1. La6N4SeS (C2/m): vdW-DF3-opt1 ΔE$_{f}$ -1.78 eV per atom
2. YNi$_{2}$Zn$_{3}$ (P6/mmm): BLYP N(E) within ~0.2 eV of E$_{F}$ 0.648 states/eV per atom
3. CsCl-type LiPd (Pm-3m), biaxially strained by +3% in the (111) plane: DFT-PBEsol volume 13.2 Å³/atom [measured: unstrained LiPd (Pm-3m): volume 13.19 Å³/atom (diffraction)]
4. zinc hexafluorostannate (ZnSnF$_{6}$) (P312): QSGW calculated band gap 10.01 eV
5. Zr4TiHfN6 (P3m1): DFT-HSE06 N(E) within ~0.4 eV of E$_{F}$ 0.276 states/eV per atom
6. tetragonal zirconium dioxide, [100]–[001] shear strain: +3%: DFT-r2SCAN lowest optical phonon frequency at Γ (imaginary shown as negative) 106.2 1/cm, average lattice thermal conductivity at 300 K 5.455 W/(m K), basal-plane (⊥ c) lattice thermal conductivity at T = 300 K 6.085 W/(m K), lattice thermal conductivity parallel to c (300 K) 4.196 W/(m K), mean κ$_{lat}$ of the monoisotopic crystal at T = 300 K 5.474 W/(m K) [measured: unstrained ZrO2 (P42/nmc): thermal conductivity 2.3 W/(m K) (TZP ceramic); unstrained ZrO2 (tetragonal, P42/nmc): thermal conductivity 2.5 W/(m K) (ceramic, 293 K, Y2O3-stabilised (Y-TZP))]
7. KLiCdS$_{2}$ (P2/c): DFT-r2SCAN ΔE$_{f}$ -1.12 eV per atom
8. Hf$_{2}$PtS$_{5}$Se (P3m1), uniaxial strain ε = +2% along [1-100]: r²SCAN+D3(BJ)-ATM calculated E$_{g}$^dir 1.538 eV
9. ordered In$_{0.25}$Al$_{0.75}$Sb$_{0.5}$As$_{0.5}$ (Cm), +1.6% biaxial strain in (010), no Poisson relaxation: PET-MAD-S 1.6+D3(BJ) (machine-learned potential) lowest optical phonon frequency at Γ (imaginary shown as negative) 44.20 1/cm
10. TiNbAl2 (P4/mmm): DFT (LDA) volume 15.6 Å³/atom
11. HfGaAl$_{2}$ (P4/mmm): PET-OMat-S (machine-learned potential) ΔE$_{f}$ -0.37 eV per atom
12. TiNbCN (I-4m2): PET-MAD-S 1.6 (machine-learned potential) B$_{0}$ 263 GPa